r2SCAN meta-GGA predicts that Pd2Co2Ni2SiGe2 [Pm] has a volume of 12.8 Å³/atom. When SrZrO3 (Pnma) is measured, the volume is 13.79 Å³/atom (diffraction). GGA-PBEsol predicts that orthorhombic SrZrO3 [Pnma] has a volume of 13.7 Å³/atom. Experimentally, CdI2 (R-3m) has a volume of 35.47 Å³/atom (diffraction). rVV10 gives the cadmium iodide CdI2 [R-3m] a volume of 36.6 Å³/atom. HISS gives Nb3Hg2 intermetallic [I4/mmm] a volume of 18.9 Å³/atom. PET-OMat-S (machine-learned potential) gives ordered Hf1.5Zr1.5PAs [Cm] (remark: doubtful: it relaxed to a cell whose proportions differ from the given one's by over 8%) a volume of 20.0 Å³/atom. PET-OMat-S (machine-learned potential) gives the magnesium hafnium arsenide MgHfAs2 [R-3m] a volume of 20.8 Å³/atom. GGA-PBEsol gives Cs2AgCuBr3Cl3 [Fmm2] a volume of 28.4 Å³/atom. r2SCAN meta-GGA predicts that ZrFe2Al intermetallic [Immm] (remark: doubtful: the cells may be in different spin or electronic states, so their differences needn't come from the stated change) has a volume of 15.0 Å³/atom. r2SCAN meta-GGA gives Cs3TeO4F [P-43m] a volume of 26.2 Å³/atom. GGA-PBEsol predicts that Sr4Sn2Bi5 [P2/m] has a volume of 33.6 Å³/atom. GGA-PBEsol predicts that the cesium silver lead bromide Cs2AgPbBr6 [I4/m] has a volume of 34.4 Å³/atom. PET-OMat-S (machine-learned potential) predicts that In2GaP2Sb [Imm2] has a volume of 27.4 Å³/atom. r2SCAN meta-GGA predicts that ordered Mg0.75Zn0.25Se [I-42m] has a volume of 25.4 Å³/atom. In experiments on HfO2 (P21/c), the volume is 11.53 Å³/atom (diffraction). r2SCAN meta-GGA predicts that the hafnium oxide HfO2 [C2/m] has a volume of 14.3 Å³/atom. GGA-PBEsol predicts that the hafnium vanadium carbide Hf4VC5 [I4/mmm] has a volume of 11.6 Å³/atom. In experiments on Sm2O2S (P-3m1), the volume is 17.64 Å³/atom (diffraction). SevenNet-0 (machine-learned potential) predicts that Sm2O2S [P-3m1] has a volume of 18.0 Å³/atom. HSE06 hybrid DFT gives the francium rubidium bromide FrRb2Br3 [P-3m1] a volume of 45.7 Å³/atom. r2SCAN+D3(BJ) predicts that Ti3Pd4In2 intermetallic [P-3m1] has a volume of 16.2 Å³/atom. PET-OMAD-S (machine-learned potential) gives HfTi2PtAu2Al3 [Amm2] a volume of 16.8 Å³/atom. r2SCAN meta-GGA predicts that the palladium sulfide Pd4S [P-421c] has a volume of 14.9 Å³/atom. MACE-MPA-0 (machine-learned potential) gives ordered Pd5Zn0.5Cd0.5 [P4/mmm] a volume of 15.6 Å³/atom. HSE06 hybrid DFT predicts that Ti4MoNi intermetallic [P4/mmm] has a volume of 15.2 Å³/atom. r2SCAN+D3(BJ) predicts that Mg4NbRh5 intermetallic [P4/mmm] has a volume of 14.8 Å³/atom. HISS gives the cobalt palladium zirconium silicide CoPdZrSi2 [F222] a volume of 14.2 Å³/atom. PET-OMat-S (machine-learned potential) gives Ti6MoNi intermetallic [I4/mmm] a volume of 15.9 Å³/atom. GGA-PBEsol gives Ca4O3F2 [C2/m] a volume of 15.0 Å³/atom. r2SCAN meta-GGA gives the chromium manganese silicide CrMn2Si [P4/mmm] a volume of 10.7 Å³/atom. SevenNet-l3i5 (machine-learned potential) predicts that ordered Hg0.6Zn0.4Te [C2] has a volume of 33.8 Å³/atom. SevenNet-l3i5 (machine-learned potential) gives Sr2SbAsO6 [C2/m] a volume of 13.8 Å³/atom. r2SCAN meta-GGA gives Ac4Cu4O4Se3S [I4mm] a volume of 19.1 Å³/atom. GGA-PBEsol gives HfAsP [P4/nmm] a volume of 16.9 Å³/atom. GGA-PBEsol predicts that the palladium platinum nickel boride PdPtNi4B2 [Amm2] has a volume of 10.2 Å³/atom.